First-principles data

When a sheet of BiSbS3 (+1.5% biaxial strain in its plane) is calculated with DFT-LDA, the conduction-band effective mass is 0.14 mₑ.

When InGaAl2O6 [R3] is calculated with PBE0@PBE, the calculated bandgap is 5.33 eV.

When AlTaO4 [Cmc21] (+2.25% biaxial strain in the (001) plane) is calculated with GGA-PBEsol (remark: doubtful), the conduction-band effective mass is 2.36 mₑ.

We ran MACE-MPA-0 (machine-learned potential) on W3MoC4 [Amm2] (uniaxially strained by +0.75% along [100]) and found that its energy relative to the unstrained structure is 1.067 meV atom⁻¹ and its uniaxial stress (tension positive) is 4.432 GPa.

When CaGeO3 perovskite [Pnma] is calculated with revPBE, the calculated minimum direct energy gap is 1.807 eV.

When PbTiO3 (macedonite, tetragonal perovskite, P4mm) is measured, the density is 7.82 g/cm³. We ran r2SCAN meta-GGA on lead(II) titanate (PbTiO3) [Amm2] and found that its mass per unit volume is 8.004 g cm⁻³, its mean NN distance is 1.989 Å, its cell length a is 3.908 Å, its b-axis lattice constant is 5.621 Å, its lattice constant c is 5.725 Å and its ⟨d_NN⟩ (Ti site, 6-fold coordination) is 2.001 Å.

We ran GGA-PBEsol on La2NiTiO6 [P4/mmm] and found that its cell length a is 3.873 Å, its lattice constant c is 7.670 Å, its mass per unit volume is 6.933 g cm⁻³ and its mean NN distance is 2.062 Å.

When NiPt [I4_1/amd] (keeping the NiCu lattice) is calculated with GGA-PBE (remark: doubtful), the near-Fermi-level density of states (DOS, window half-width ≈ 0.2 eV) is 1.516 states/eV per atom.

We ran optB88-vdW on V6CoNi [Pm-3] and found that its E_f is -0.19 eV per atom.

When a free-standing 2D crystal of diantimony tritelluride (Sb2Te3) (uniaxial strain of -1.6% parallel to the shortest primitive vector) is calculated with GGA-PBE (remark: without LO-TO splitting), the highest-frequency Γ mode without LO–TO splitting is 171 cm-1.

In the lab, AlN (F-43m) shows a highest zone-centre phonon of 646 cm⁻¹ (film, infrared spectroscopic ellipsometry). When AlN [P63/mmc] (+1.5% uniaxial strain along [11-20], other dimensions held) is calculated with GGA-PBEsol (remark: without LO-TO splitting), the highest-frequency Γ mode without LO–TO splitting is 781 cm-1.

We ran SevenNet-0 (machine-learned potential) on GaSc7N8 [Pmm2] and found that its E_f is -1.51 eV per atom.

We ran GGA-PBE on AuNiSn2 [P-6m2] (-2.4% biaxial strain in the (0001) plane) and found that its perpendicular strain ε_⊥ along the (0001) normal is 2.573 %.

Experimentally, LiCl (Fm-3m) has an optical gap of 8.6 eV (lowest absorption peak). We ran GGA-PBE on lithium chloride (LiCl) [Pm-3m] and found that its calculated minimum direct energy gap is 5.193 eV.

We ran HSE06@PBE on antifluorite dipotassium hexabromorhenate (remark: not the ground state) and found that its maximum atom-resolved spin moment is 2.209 Bohr magnetons.

We ran GGA-PBE on In2Ga2SeTe3 [Fmm2] (pressure: 3 GPa) and found that its average volume per atom is 27.2 Å^3/atom.

We ran GGA-PBEsol on lead metastannate (PbSnO3) [P4mm] (remark: doubtful) and found that its m_h* (harmonic average over directions) is 1.652 mₑ.

We ran HSE06@PBE on MoSSe [P6_3mc] and found that its calculated minimum direct energy gap is 2.120 eV.

When a free-standing 2D crystal of Sb3InSe2Te4 (in-plane uniaxial ε = -0.75%, ⊥ shortest lattice translation) is calculated with GGA-PBE (remark: doubtful), the electron affinity (EA) is 4.41 eV.

When GaAl2AsSb2 [P3m1] is calculated with GGA-PBE, the minimum optical phonon frequency ω_min at the Γ point (imaginary modes negative) is 44.92 cm-1.

We ran GW (G₀W₀@PBE) on ScInN2 [R-3m] and found that its calculated bandgap is 2.95 eV.

We ran MS2 on GaAlPAs [R3m] and found that its average volume per atom is 21.5 Å^3/atom.

When Al3InP4 [P-43m] (ε_biax = +1% in the (001) plane) is calculated with HSE06@PBE, the calculated bandgap is 2.30 eV.

We ran revTPSS on PbSiBi2 [R3m] (remark: doubtful: it includes the strain energy of another functional's geometry) and found that its E_f is 0.41 eV per atom.